Crystal  Symmetry  System  Functional  Remark  Result  experiment
ZnCuO2  P-6m2, No. 187  -  PBE  doubtful  largest spin moment on one atom 0.111 μB  -
hexagonal ZnS  -  +3% uniaxial deformation along [1-100], cell otherwise fixed  PET-OMAD-S (machine-learned potential)  -  energy relative to the unstrained cell 6.376 meV/atom; uniaxial stress, positive in tension 3.512 GPa  -
In3GaSb4  P3m1  +1.5% biaxial strain in the (0001) plane  PBEsol  -  energy relative to the unstrained cell 4.222 meV/atom; mean in-plane stress, positive in tension 1.344 GPa  -
NiPdPtCo  Cmmm, No. 65  [001] axis strained uniaxially by +1.5%  WC  -  density of states within about 0.2 eV of the Fermi level 1.249 states/eV per atom; spin polarisation near the Fermi level -63.66 %; largest spin moment on one atom 1.929 μB  -
SnGe2SiO8  C2/m, No. 12  (001) in-plane biaxial strain of +3%  LDA  -  longest distance from Sn to its first shell of neighbours 2.051 Å; strain normal to the (001) plane -3.147 %  -
kesterite SnZnCu2Se4  -  (001) in-plane biaxial strain of -0.75%  r²SCAN  doubtful: the gap is so narrow that the bands may be crossed or inverted  calculated smallest direct gap 0.117 eV  unstrained SnZnCu2Se4 (I-4): band gap = 1.0 eV
PbHfBiLiO6  F-43m, No. 216  under 9 GPa  r²SCAN  -  volume 13 Å³ per atom  -
Ni3CoB2  Fmm2, No. 42  -  PBEsol  -  density of states within about 0.2 eV of the Fermi level 0.729 states/eV per atom; spin polarisation near the Fermi level -15.68 %; largest spin moment on one atom 0.689 μB  -
Al2Co  P-3m1, No. 164  -  EAM (force field)  doubtful: it relaxed to a cell whose proportions differ from the given one's by over 8%  bulk modulus 94 GPa  -
GeSiO4  C2, No. 5  (001) in-plane biaxial strain of -3.6%  LDA  -  electron effective mass 0.57 electron masses  -
LuSc2LaO6  R3, No. 146  -  PBEsol  doubtful  hole mass (harmonic mean over directions) 2.265 m_e  -
4H-GaSe  -  -  r2SCAN+rVV10  -  volume 25 Å³ per atom  volume = 24.41 Å³/atom (diffraction)
paraelectric NbLiO3  R-3c, No. 167  -  RPBE  -  calculated band gap 2.4 eV  NbLiO3 (R3c): optical gap = 3.8 eV (single crystal, approximate, absorption edge at 330 nm)
HfZrTi2Si8  Cm  +1.6% biaxial strain in the (001) plane  PET-OMAD-S (machine-learned potential)  -  volume 15 Å³ per atom  -
cubic Co3O4  -  [001] axis strained uniaxially by -0.75%  PBE  doubtful  energy relative to the unstrained cell 0.073 meV/atom; uniaxial stress, positive in tension -0.329 GPa  -
t-ZrO2  -  -  PW91  -  calculated band gap 4.1 eV  band gap = 5.8 eV (tetragonal)
Sn2ZrSr3O9  Cmmm, No. 65  (010) in-plane biaxial strain of +1%  PBEsol  -  lattice constant a 5.827 Å; lattice constant b 17.19 Å; lattice constant c 4.143 Å; density 5.887 g/cm³; mean distance to the nearest neighbour 2.200 Å; shortest distance from Sr to its first shell of neighbours 2.790 Å  -
NbAlSr2O6  P4/mmm, No. 123  +1.5% uniaxial deformation along [100], cell otherwise fixed  HSE06@PBE  -  calculated smallest direct gap 3.049 eV  -
WN  P6_3mc, No. 186  -  PET-MAD-S 1.6 (machine-learned potential)  without LO-TO splitting  highest zone-center phonon 707 cm⁻¹  -
YScO3  P63/mmc  -1.2% biaxial strain in the (10-10) plane  PET-MAD-S 1.6 (machine-learned potential)  -  volume 13 Å³ per atom  -
NbHfCN  P3m1, No. 156  -  PET-OMat-S (machine-learned potential)  -  shear modulus (Hill average) 113.5 GPa; Young's modulus (Hill average) 295.0 GPa; elastic constant C11 428.4 GPa; elastic constant C12 153.6 GPa; elastic constant C13 112.1 GPa; elastic constant C33 613.0 GPa  -
rhombohedral Bi2Se3  R-3m  -  PBEsol+D3(BJ)  -  volume 27 Å³ per atom  volume = 28.38 Å³/atom (diffraction)
SnTiBa2O6  P4/mmm, No. 123  (001)-plane biaxial strain: +3%, cell clamped out of plane  r²SCAN  -  mean distance to the nearest neighbour 2.210 Å; shortest distance from O to its first shell of neighbours 1.954 Å; longest distance from O to its first shell of neighbours 2.103 Å  -
TlAgGe2O6  R-3, No. 148  -  PW91  -  electron effective mass 0.30 electron masses  -